Q: What does RPBE give for a (010)-oriented surface of HZO (Pmmn) (film thickness 3.6 Å)?
A: The calculated band gap E_g is 3.76 eV.

Task: estimate the GGA-PBEsol result for the (010) surface of CoNiSi2 (Pmc21) (17.3 Å film).
Answer: vacuum work function 4.25 eV

Task: estimate the GGA-PBE result for a neutral Sc vacancy (site 2 of 2) in Sc2ZnGeO6 (R3) (40-atom cell).
Answer: average outward displacement of the defect's nearest neighbors 0.130 Å and largest displacement of a host atom 1.515 Å

Task: estimate the GGA-PBE result for a neutral vacant Ge site (next to 7 Co, 3 Ge and 3 Si) in Co₂GeSi (P2₁) (32-atom supercell) (remark: doubtful: the moment doesn't fit the electron count, so bands are partly filled on this k-mesh).
Answer: total magnetization of the cell 3.747 Bohr magnetons and maximum local spin moment 0.593 Bohr magnetons

Task: estimate the GGA-PBEsol result for a 2D sheet of AlBP₂.
Answer: ionization potential (IP) 5.31 eV

Q: What does GGA-PBEsol give for a (0001)-oriented surface of hexagonal Ni₃Sn (film thickness 8.4 Å)?
A: The vacuum work function is 4.84 eV.

Task: estimate the optB88-vdW result for the (010) surface of GeSc2Se2Te2 (Imm2) (8.7 Å film).
Answer: ionization potential (IP) 5.06 eV

Q: What does DFT-LDA give for Li₉P₂N (R-3m)?
A: The average electron effective mass is 0.37 mₑ.

Q: What does PET-OMat-S (machine-learned potential) give for neutral interstitial H in RhNiAs (P4/nmm) (24-atom supercell, referenced to the pure elements)?
A: The ΔE_f is 1.04 eV.

Q: What does HSE give for a neutral native C interstitial in 4H-silicon carbide (32-atom supercell) (remark: doubtful)?
A: The calculated maximum gap around the Fermi energy is 1.168 eV.
Experimentally, undoped SiC (4H polytype, P63mc) has a band gap of 3.26 eV.

Task: estimate the r²SCAN result for a Sb-for-Bi substitution in BaMg₂Bi₂ (P-3m1) (site fraction 1/12).
Answer: unit-cell edge length a 4.869 Å, unit-cell parameter c 8.285 Å, average distance from the dopant site to its 4 nearest neighbors 2.915 Å and per-atom volume change ΔV/V_0 -0.419 %

Q: What does MACE-MPA-0 (machine-learned potential) give for La₂ScAlO₆ (R-3)?
A: The K_0 is 174 GPa.

Task: estimate the PBE+D3(BJ) result for a neutral S vacancy in Ga4Te3S (P3m1) (32-atom cell).
Answer: calculated maximum gap around the Fermi energy 0.264 eV and calculated occupied-unoccupied gap 0.067 eV

Q: What does GGA-PBE give for PdNi₃Si₄ (P2₁/m)?
A: The minimum optical phonon frequency ω_min at the Γ point (imaginary modes negative) is 110.3 cm⁻¹.

Task: estimate the GGA-PBE result for HfTiSi₄ (F222).
Answer: mean density of states in a window of roughly ±0.4 eV centred on E_F 0.331 states/eV per atom

Task: estimate the GGA-PBEsol result for Hf₂ZrTiCu₄Si₈ (I4mm) (remark: doubtful: it includes the strain energy of another functional's geometry).
Answer: excess enthalpy over a mechanical mixture of P4mm HfZrCu₂Si₄ and P4mm HfTiCu₂Si₄ 10.38 meV/atom